First-principles data

crystal & symmetry & case & experimental value & theory & remark & result \\
\hline
Li6O2ClBr & P4/mmm & +2% biaxial strain in the (001) plane & - & DFT (LDA) & - & strain energy per atom 3.292 meV/atom; half-trace of the in-plane stress tensor (compression negative) 2.260 GPa \\
rhombohedral cadmium mercury telluride (Cd3Hg2Te5) & R3m & external pressure of 1 GPa & - & DFT-PBE & - & length of lattice vector a 4.654 Å; unit-cell edge length c 56.84 Å; ρ 6.430 g/cm^3; average distance from each atom to its closest neighbor 2.845 Å; minimum first-shell distance around Cd 2.842 Å; longest Cd bond length in the first coordination shell 2.847 Å \\
B1 InN & - & - & - & PET-OMat-S (machine-learned potential) & - & Hill-averaged shear modulus GH 90.38 GPa; E_VRH 225.9 GPa; single-crystal elastic constant C11 232.4 GPa; single-crystal elastic constant C12 109.2 GPa; single-crystal elastic constant C44 116.9 GPa; Hill-averaged Poisson ratio 0.249 \\
trigonal magnesium zinc oxide (MgZn2O3) & P3m1 & - & - & DFT (LDA) & - & hole effective mass (harmonic mean over directions) 0.784 m0 \\
WO3 & Pm-3m & +1.6% biaxial strain in the (111) plane, other dimensions held & - & PET-OMAD-S (machine-learned potential) & - & strain energy per atom 10.94 meV/atom; half-trace of the in-plane stress tensor (compression negative) 7.666 GPa \\
LiI & Fm-3m & at 1 GPa & LiI (Fm-3m) at ambient pressure: band gap = 6.0 eV & GW (G0W0 from LDA) & - & computed Eg^dir 6.096 eV \\
alpha-quartz SiO2 & P3221 & -1.5% uniaxial strain along [1-100] & - & DFT-PBEsol & - & strain energy per atom 0.844 meV/atom; applied uniaxial stress (σ > 0 for tension) -1.025 GPa \\
MoSTe & P-3m1 & -3% biaxial strain in the (0001) plane & - & PET-OMAD-S+D3(BJ) (machine-learned potential) & - & strain energy per atom 25.20 meV/atom; half-trace of the in-plane stress tensor (compression negative) -7.133 GPa \\
trigonal Pb2SeTe & P3m1 & - & - & SevenNet-0 (machine-learned potential) & - & min. optical phonon freq. at Γ (imag. as negative) 25.34 cm^-1 \\
Co2SnSi & Imm2 & - & - & DFT (LDA) & - & electronic DOS in a window of about ±0.4 eV centered on the Fermi energy 0.666 states/eV per atom \\
tetragonal barium niobium titanium oxide (Ba3NbTi2O9) & P4/mmm & - & - & DFT-PBE & - & mean atomic volume 13.4 Å3/atom \\
cubic SrZrO3 & Pm-3m & at 1.5 GPa & - & PET-MAD-S 1.6 (machine-learned potential) & without LO-TO splitting & highest optical phonon frequency at Γ 570 cm^-1 \\
palladium telluride (PdTe2) & - & freestanding sheet & - & GLLB-SC & - & computed energy band gap 2.04 eV \\
Ni5Zn4Ga & P4/m & - & - & DFT-PBE & - & length of lattice vector a 6.622 Å; unit-cell edge length c 2.777 Å; ρ 8.516 g/cm^3; average distance from each atom to its closest neighbor 2.494 Å; minimum first-shell distance around Ni 2.478 Å; longest Ni bond length in the first coordination shell 3.048 Å \\
rhombohedral magnesium zinc selenide (MgZnSe2) & R3m & - & - & RPBE+U & - & min. optical phonon freq. at Γ (imag. as negative) 55.37 cm^-1 \\
orthorhombic lead bismuth niobium oxide (Pb2BiNbO6) & Pmm2 & same cell size and shape as Ba2BiNbO6 & - & revTPSS & - & average electron effective mass 0.46 m0 \\
rhombohedral gallium niobium sulfide (GaNbS4) & R-3m & - & - & DFT-PBE & doubtful: it includes the strain energy of another functional's geometry & formation energy per atom -0.40 eV/atom \\
HfSi2O6 & C2 & - & - & PBE+U & - & computed energy band gap 5.06 eV \\
orthorhombic lanthanum manganese ruthenium silicide (La4Mn3RuSi4) & Pmm2 & - & - & DFT-PBE & - & magnetic moment 0.45 μB per atom \\
rhombohedral Zr2Si3CGe4 & R3m & - & - & DFT-PBE & - & formation energy per atom 0.22 eV/atom \\
tantalum molybdenum selenide (TaMoSe4) & - & freestanding sheet, εyy = +3%, other strain components zero, y in-plane and ⊥ shortest lattice vector & - & DFT-PBE & - & work function Φ 5.44 eV \\
1T-HfS2 & - & under biaxial strain of +3% in the (0001) plane & - & DFT (LDA) & - & strain energy per atom 19.45 meV/atom; half-trace of the in-plane stress tensor (compression negative) 4.788 GPa \\
RuCoNi2 & C2/m & - & - & SevenNet-l3i5 (machine-learned potential) & without LO-TO splitting & highest optical phonon frequency at Γ 305 cm^-1 \\
tetragonal intermetallic Co2HfGa2 & I4/mmm & - & - & SevenNet-l3i5 (machine-learned potential) & - & mean atomic volume 14.6 Å3/atom \\
tetragonal Ba4ZrTiSn2O12 & I4/mmm & under biaxial strain of -1% in the (100) plane & - & DFT-PBEsol & - & computed Eg^dir 2.322 eV \\
PbLa2SnO6 & R3 & - & - & SevenNet-l3i5 (machine-learned potential) & - & mean atomic volume 16.9 Å3/atom \\
L12 Fe3Pt & - & +2% [001] uniaxial strain, lateral dimensions fixed & unstrained Fe3Pt (Pm-3m): ordered moment = 2.7 μB (for Fe) & DFT-PBE & - & electronic DOS in a window of about ±0.2 eV centered on the Fermi energy 1.107 states/eV per atom; spin polarisation of the electronic states near the Fermi level -48.76 %; largest on-site spin moment 2.668 Bohr magnetons \\
trigonal tantalum tungsten aluminum nitride (TaWAl2N4) & P3m1 & - & - & revPBE & - & electronic DOS in a window of about ±0.4 eV centered on the Fermi energy 0.525 states/eV per atom \\
cubic intermetallic Mg2TlAl & F-43m & - & - & PET-OMat-S (machine-learned potential) & without LO-TO splitting & highest optical phonon frequency at Γ 202 cm^-1 \\
BaSrHf2O6 & Fm-3m & - & - & HSEsol & - & computed Eg^dir 5.017 eV \\
tetragonal intermetallic ReRh & P4/mmm & under uniaxial strain of +1% in the [110] direction & - & DFT (LDA) & - & electronic DOS in a window of about ±0.2 eV centered on the Fermi energy 0.979 states/eV per atom; average electron speed at the Fermi level 5.003 10⁵ m/s \\
tetragonal Ge3C & P-4m2 & - & - & DFT-PBE & - & mean atomic volume 17.6 Å3/atom \\